crystal; symmetry; case; theory; remark; result; expt.
SrSbO₂Cl; Cmcm; -; PBEsol; -; static ε_r 12.6; -
CaLuS2; P4/mmm; on the lattice of CaLaS2; PBEsol; -; "density of states within about 0.2 eV of the Fermi energy 0.328 states/eV per atom; mean Fermi speed 7.126 10⁵ m/s"; -
Ca2Ge2PAs3; C2; -; AK13; -; theoretical direct gap E_g,dir 1.973 eV; -
Mg₂AlNbO₆; R3; -; r²SCAN+rVV10; -; theoretical direct gap E_g,dir 4.382 eV; -
Au₂NiIn; I4/mmm; -; AM05; doubtful: it includes the strain energy of another functional's geometry; formation energy from the elements -0.01 eV/atom; -
Fe7Al2; P-3m1; +2.4% biaxial strain in the (0001) plane; MACE-MPA-0 (machine-learned potential); without LO-TO splitting; top zone-centre optical mode 327 cm^-1; -
Ba₂Sr₄Se₃Te₃; C2/m; -; PBEsol; -; "longitudinal sound speed in the polycrystalline material 3.723 km s⁻¹; transverse sound velocity v_t of the polycrystalline aggregate 2.146 km s⁻¹; Debye temperature Θ_D from the average sound velocity 217.5 K"; -
CuAu-type copper indium sulfide; -; -; r2SCAN; -; electron effective mass m* 0.08 m0; CuInS2 (I-42d): electron mass = 0.16 m_e
TiPtCu4; F-43m; +4.5% shear strain between [110] and [001]; EAM (force field); -; lowest Γ-point phonon frequency excluding acoustic modes (imaginary reported as negative) 31.61 cm^-1; -
RuRhInSn; F4̄3m; -; PBEsol; without LO-TO splitting; top zone-centre optical mode 179 cm^-1; -
Ti3Ru; Immm; -1% biaxial strain in the (001) plane; PET-MAD-S 1.6 (machine-learned potential); -; "elastic strain energy 2.735 meV per atom; mean in-plane stress (negative in compression) -2.745 GPa"; -
AgCu; Pm-3m; on the lattice of PdCu; HSE12s; doubtful; mean Fermi speed 15.49 10⁵ m/s; -
Co₃Ni; Pm3̄m; at a pressure of 3 GPa; LDA; -; volume 9.9 Å³/atom; -
LaMo₂Si₂C; P4/mmm; -; HSE06; -; lowest Γ-point phonon frequency excluding acoustic modes (imaginary reported as negative) 130.5 cm^-1; -
Fe₂Cu₃; I4/mmm; -; AM05; -; total magnetic moment per atom 1.06 Bohr magnetons per atom; -
Mg₂HgO₃; P4₂/mmc; -; LAK; doubtful; hole conductivity effective mass (directional harmonic mean) 1.094 m0; -